Calculated properties

ruthenium oxide (P42/mnm) was studied in PET-OMat-S (machine-learned potential), where its C44 equals 116.0 GPa and its Poisson's ratio from the Hill-averaged bulk and shear moduli equals 0.316. CdKTlO2 (I4mm) was studied in DFT-HSE06, where its theoretical bandgap energy equals 1.9 eV. CrRu3Zn2 (P4/mmm) was studied in DFT-PBEsol (remark: doubtful), where its electronic density of states near the Fermi level (within about 0.4 eV) equals 1.066 states/eV per atom and its largest single-site spin moment (m_max) equals 0.810 μ_B. NiTi3 (Pm-3n) was studied in EAM (force field), where its volume per atom equals 16 A^3/atom. AuCuPt2Ba4 (R3m) (1 + 1 superlattice) was studied in DFT-PBEsol, where its enthalpy of formation equals -0.5 eV atom⁻¹. Within r²SCAN+D4, rock-salt KCl (Fm-3m) is found to have a static dielectric constant of 5. In the lab, it shows a static permittivity of 4.68 (temperature doubtful, printed as about 20 K). NiPtIr2 (I-4m2) was studied in r²SCAN+rVV10, where its enthalpy of formation equals 0.0 eV atom⁻¹. Within PET-OMAD-S (machine-learned potential), Cu4Ge2Se3S3 (Pmm2) (1 + 1 superlattice) is found to have an enthalpy of formation of -0.3 eV atom⁻¹. HfZrRh2Pd2Ag2 (Pmmm) (2 + 2 superlattice) was studied in DFT-PBEsol, where its enthalpy of formation equals -0.6 eV atom⁻¹. Within DFT-PBEsol, Al4In2YGd (P4/mmm) (2 + 2 superlattice) is found to have a volume per atom of 21 A^3/atom. Within HSE12s, AuIn2 (P63/mmc) is found to have a theoretical bandgap energy of 0.0 eV. In the lab, AuIn2 (Fm-3m) shows a band gap of 0 eV (a metal, no gap). InAlB4 (Pmma) (2 + 2 superlattice) was studied in PET-OMAD-S (machine-learned potential), where its volume per atom equals 10 A^3/atom.